PBE predicts that η-carbide Mn<sub>3</sub>W<sub>3</sub>C has a highest spin moment of any atom of 0.600 Bohr magnetons. r2SCAN gives InCuGeSe<sub>4</sub> (I-4) (-1% biaxial strain in the (001) plane) a length of lattice vector a of 5.746 angstrom, a c lattice constant of 10.82 angstrom, a mass per unit volume of 5.271 g/cm3, an average distance from each atom to its closest neighbor of 2.422 angstrom, a distance from selenium to the closest atom in its first coordination shell of 2.387 angstrom and a maximum distance from Se to its first-shell neighbors of 2.609 angstrom. PW91 gives a freestanding sheet of ScSnSbTe<sub>4</sub> (remark: doubtful: it includes the strain energy of another functional's geometry) a formation energy from the elements of -0.5 eV atom⁻¹. PET-OMat-S+D3(BJ) (machine-learned potential) predicts that Al<sub>3</sub>NO<sub>3</sub> (R-3m) (+2% uniaxial strain along [0001]) has a cell volume per atom of 9 Å³/atom. GFN1-xTB (tight binding) gives beta-Si3N4 (P63/m) (+4.5% shear strain between [11-20] and [1-100]) a theoretical lowest direct band-gap energy E<sub>dir</sub> of 5.134 eV. Measurements on unstrained Si3N4 (cubic spinel, Fd-3m) find a band gap of 4.8 eV (powder, soft X-ray absorption and emission spectroscopy). HSE06@PBE gives ordered Cd<sub>0.5</sub>Zn<sub>0.5</sub>S<sub>0.5</sub>Se<sub>0.5</sub> (Cm) (-1.5% biaxial strain in the (010) plane) a theoretical lowest direct band-gap energy E<sub>dir</sub> of 2.049 eV. When Cd0.5Zn0.5S0.5Se0.5 (wurtzite, P63mc) is measured, the band gap is 2.45 eV (film, 300 K, optical transmission). PBEsol gives GaMn (P4/mmm) (on the lattice of TiGa) a lowest ω<sub>opt</sub>(Γ) (< 0 if imaginary) of 128.5 cm⁻¹. r2SCAN predicts that Ru2PtNi (Cmmm) (on the lattice of Fe2PtNi) has an average DOS within approximately ±0.2 eV of the Fermi level of 1.284 states/eV per atom, an average v<sub>F</sub> of 4.068 10⁵ m/s, a spin polarization near E<sub>F</sub> of -0.69 % and a highest spin moment of any atom of 0.064 Bohr magnetons.